Within GGA-PBEsol, GeSi (P1) is found to have a lattice parameter along the a axis of 3.935 Å, a unit-cell edge length b of 6.799 Å and a c of 6.803 Å. Experimentally, Cs2F6GaLi (P-3m1) has a = 6.249, c = 5.086 Å (diffraction). Within GGA-PBEsol, Cs2F6GaLi (P-3m1) is found to have a lattice parameter along the a axis of 6.196 Å, a c of 5.073 Å, a crystal density of 4.495 g/cc, a mean nearest-neighbour (NN) spacing of 2.161 Å and a F–neighbour distance averaged over the 2 closest atoms of 1.969 Å. Ga2Al2PAs3 (Amm2) was studied in GGA-PBEsol, where its lattice parameter along the a axis equals 3.973 Å, its unit-cell edge length b equals 7.949 Å, its c equals 11.22 Å, its crystal density equals 4.209 g/cc, its mean nearest-neighbour (NN) spacing equals 2.412 Å and its Ga–neighbour distance averaged over the 4 closest atoms equals 2.433 Å. The Sr_Cs defect in CsH2K (R-3m) (1 of 7 replaced) was studied in GGA-PBEsol, where its lattice parameter along the a axis equals 4.169 Å, its c equals 20.40 Å, its ⟨d_NN⟩ (dopant site, 6-fold coordination) equals 2.529 Å and its atomic volume change ΔΩ/Ω_0 equals -2.032 %.